Computed values

Task: estimate the optB86b-vdW result for LaTe2S (Cmcm).
Answer: density 6.22 g/cm³, energy above competing phases -12 meV/atom and states at Fermi level 0.18 per eV per atom

Task: estimate the r2SCAN result for CeIr6B5 (P-6).
Answer: net moment 0.08 μB/atom

Q: What does r2SCAN give for Ca5Rh9Si4 (R-3m)?
A: The energy of formation is -0.83 eV/atom.

Q: What does r2SCAN give for Na2NiVF7 (Imma)?
A: The volume is 12.5 Å³/atom.

Task: estimate the PBEsol+DMFT at 600 K, paramagnetic result for La2MnO4 (Cmce) (double counting: following, kelvin: 600).
Answer: gap of the paramagnet by DMFT 1.7 eV, paramagnet's largest lasting local moment along one axis by DMFT 4.8 μB and largest instantaneous local moment along one axis by DMFT 4.79 μB

Experimentally, LaNbO4 (monoclinic fergusonite, C2/c) has a band gap of 4.35 eV (powder, UV-vis diffuse reflectance).
Task: estimate the r2SCAN result for lanthanum niobate (I4_1/amd).
Answer: computed band gap 4.70 eV

Q: What does r2SCAN+rVV10 give for Sr(OH)F·2H2O (Cmc2_1)?
A: The volume is 8.7 Å³/atom.

Q: What does r2SCAN give for ThPb (P213)?
A: The energy of formation is -0.28 eV/atom.